First-principles data

According to LDA, columbite-type SnO2 (+2% isotropic strain within the (010) plane) has a strain-induced change in total energy of 9.127 meV atom⁻¹ and an average in-plane normal stress (+ tensile, − compressive) of 6.081 GPa.

According to PET-OMat-S (machine-learned potential), BaCr2Sb2S (P4/mmm) has a volume per atom of 25.3 Å3/atom.

According to r2SCAN, Co4Rb2O7 (C2/m, monoclinic) has a maximum local spin moment of 2.780 Bohr magnetons.

According to HSE06, a two-dimensional (2D) nanosheet of BiSb3S3Te3 (biaxial in-plane strain ε = +1.5%) (remark: doubtful) has an IP of 5.40 eV.

At the SevenNet-l3i5 (machine-learned potential) level, AlScSiO (R-3m, rhombohedral) shows a G_VRH of 28.62 GPa, a VRH Young's modulus of 77.12 GPa, a C11 of 137.0 GPa, a C12 of 90.43 GPa, a C13 of 69.60 GPa and a C33 of 80.15 GPa.

According to PBEsol, ZnSnMg4O6 (P2/m, monoclinic) (P = 4 GPa) has a conduction-band effective mass of 0.51 mₑ.

At the MACE-MPA-0 (machine-learned potential) level, SnFe3Ge (R3m, rhombohedral) (-0.75% isotropic strain within the (0001) plane) shows a volume per atom of 14.9 Å3/atom.

At the PBEsol level, Li3SbO4 (I4/mmm, tetragonal) shows a directionally averaged hole effective mass (harmonic mean) of 1.231 mₑ.

At the PBEsol level, Ag2HgSn (F-43m) shows a volumetric mass density of 10.98 g/cm^3, an average distance from each atom to its closest neighbor of 2.973 Å, a cell parameter a of 6.865 Å and an average nearest-neighbor distance at the 8-coordinate Ag site of 2.973 Å.

According to r2SCAN, PbCrSr2O6 (Fm-3m, cubic) has a volume per atom of 13.1 Å3/atom.

According to PET-OMat-S (machine-learned potential), rhombohedral TiBaO3 (under uniaxial strain of -2% in the [0001] direction) has a volume per atom of 13.3 Å3/atom. Experimentally, unstrained TiBaO3 (R3m) has a volume of 12.84 Å³/atom (diffraction).

According to PBEsol, Ga5InN4As2 (Cm, monoclinic) (+3% [010] uniaxial strain, lateral dimensions fixed) has an average distance from each atom to its closest neighbor of 2.071 Å, a shortest center-to-vertex distance in the Ga coordination polyhedron of 1.940 Å and a maximum first-shell bond length around gallium of 2.115 Å.

According to PBEsol, BaFeO3 (Pm-3m) (no spin) has a theoretical E_gap of 0.00 eV.

According to HSE06@PBE, ordered Ge0.25Si0.75C (P3m1, trigonal) (P = 5 GPa) has a theoretical direct band gap of 3.674 eV.

According to PBE, In3Cu7 (C2, monoclinic) (under uniaxial strain of +2% in the [010] direction) has a DOS near E_F (about ±0.2 eV) of 0.274 states/eV per atom and a strain-induced change in total energy of 1.228 meV atom⁻¹.

At the MACE-MPA-0 (machine-learned potential) level, HgHfCO (P3m1) shows a C44 of 20.87 GPa, a Poisson's ratio ν_H in the Hill approximation of 0.384, a polycrystalline longitudinal sound velocity of 3.957 km/s, a speed of sound (shear waves, polycrystal) of 1.719 km/s and an elastic Debye temperature θ_D of 226.1 K.

At the PBEsol level, ordered AlAs0.75Sb0.25 (Amm2, orthorhombic) shows a theoretical direct band gap of 0.687 eV.

At the optB88-vdW level, HfTe2 (P-3m1, trigonal) (under uniaxial strain of -3% in the [1-100] direction) shows a DOS near E_F (about ±0.2 eV) of 0.190 states/eV per atom, a ⟨v_F⟩ of 4.210 10⁵ m/s, a strain-induced change in total energy of 7.200 meV atom⁻¹ and a uniaxial tensile stress (negative in compression) of -2.393 GPa.

According to PET-OMat-S (machine-learned potential), CrTi6C4Nb (P-6m2) (remark: without LO-TO splitting) has a top zone-centre optical mode of 679 cm^-1.

At the MACE-MPA-0 (machine-learned potential) level, HfSi5N8 (I-4, tetragonal) shows an E_f of -1.03 eV/atom.

At the PBE level, BaMn2As2 (I4/mmm) (remark: not the ground state) shows a DOS near E_F (about ±0.2 eV) of 0.706 states/eV per atom, a DOS spin polarization near E_F of -15.64 % and a maximum local spin moment of 1.843 Bohr magnetons. Experimentally, BaMn2As2 (ThCr2Si2 type, I4/mmm) has an ordered moment of 3.9 μB (for Mn).

According to PBEsol, InBSBr4 (F-43m) has a volumetric mass density of 3.889 g/cm^3, an average distance from each atom to its closest neighbor of 2.528 Å, a cell parameter a of 9.342 Å and a mean radius of the first coordination shell around the bromine site of 1.990 Å.

At the PBEsol level, PtCo3Fe2 (Cmmm, orthorhombic) (under uniaxial strain of -1% in the [001] direction) shows a DOS near E_F (about ±0.2 eV) of 0.841 states/eV per atom, a DOS spin polarization near E_F of -65.40 %, a maximum local spin moment of 2.761 Bohr magnetons, a strain-induced change in total energy of 0.731 meV atom⁻¹ and a uniaxial tensile stress (negative in compression) of -1.662 GPa.

At the LDA level, ordered HfS0.5Se1.5 (P3m1, trigonal) (remark: doubtful: it includes the strain energy of another functional's geometry) shows an E_f of -1.48 eV/atom.

At the LDA level, rock salt SnSb (Fm-3m, cubic) (+3% isotropic strain within the (001) plane) shows a volume per atom of 29.1 Å3/atom. When unstrained SnSb (Fm-3m) is measured, the volume is 28.79 Å³/atom (diffraction).

At the PBE level, NbHf3C4 (Pm-3m, cubic) shows an E_f of -0.90 eV/atom.

At the LDA level, ordered Zr0.75Hf0.25Se2 (Pmm2, orthorhombic) (remark: doubtful: it includes the strain energy of another functional's geometry) shows an E_f of -1.26 eV/atom.

According to PBE, InAlO3 (R3) has a volume per atom of 11.7 Å3/atom.

According to revPBE, NbCr3Li2O8 (R-3m, rhombohedral) (remark: not the ground state; doubtful: it includes the strain energy of another functional's geometry) has an E_f of -2.16 eV/atom.

According to MACE-MPA-0+D3(BJ) (machine-learned potential), α-V2O5 (Pmmn, orthorhombic) has a volume per atom of 13.1 Å3/atom. When it is measured, the volume is 12.65 Å³/atom (diffraction).

At the PBE level, HfSiO4 (Ima2, orthorhombic) (under uniaxial strain of -1% in the [100] direction) (remark: doubtful) shows a directionally averaged hole effective mass (harmonic mean) of 2.086 mₑ.

According to PET-MAD-S 1.6 (machine-learned potential), In6P5As (C222) (-2.4% biaxial strain in the (001) plane) has a minimum optical phonon frequency ω_min at the Γ point (imaginary modes negative) of 59.38 cm^-1.